Computed values

As measured, bulk HfSe2 (CdI2-type layered hexagonal, P-3m1) has a band gap of 1.22 eV (single crystal, 300 K, optical absorption). rVV10 gives a sheet of 1T-HfSe2 (P-3m1) (4 layers) a calculated band gap of 0.33 eV. B3LYP gives ScBiAl2O6 (R3, rhombohedral) a calculated band gap of 4.63 eV. HSE06@PBE predicts that the (1 1 0) facet of ordered Ge0.5Si0.5O2 (C2221, orthorhombic) (15.0 Å slab) has a calculated band gap of 6.13 eV. In experiments on bulk Sb2S3 (antimonite, Pnma), the band gap is 1.7 eV. HSE06@PBE predicts that a two-dimensional crystal of stibnite antimony sulfide (1L) has a calculated band gap of 1.98 eV. hybrid DFT (HSE06) predicts that a two-dimensional crystal of MoSe2 (molybdenum diselenide) has a calculated band gap of 1.91 eV. PBE0@PBE gives the (1 0 0) facet of PbSnSe2 (P4/nmm, tetragonal) (6.5 Å slab) a calculated band gap of 1.50 eV. DFT (PBEsol) gives the (110) surface of V2W3 (C2/m) (12.3 Å film) a calculated band gap of 0.00 eV. DFT-LDA gives a (111) surface slab of In (indium) (≈10 Å thick, In → Pb substitution at the outermost In sites) a calculated band gap of 0.00 eV.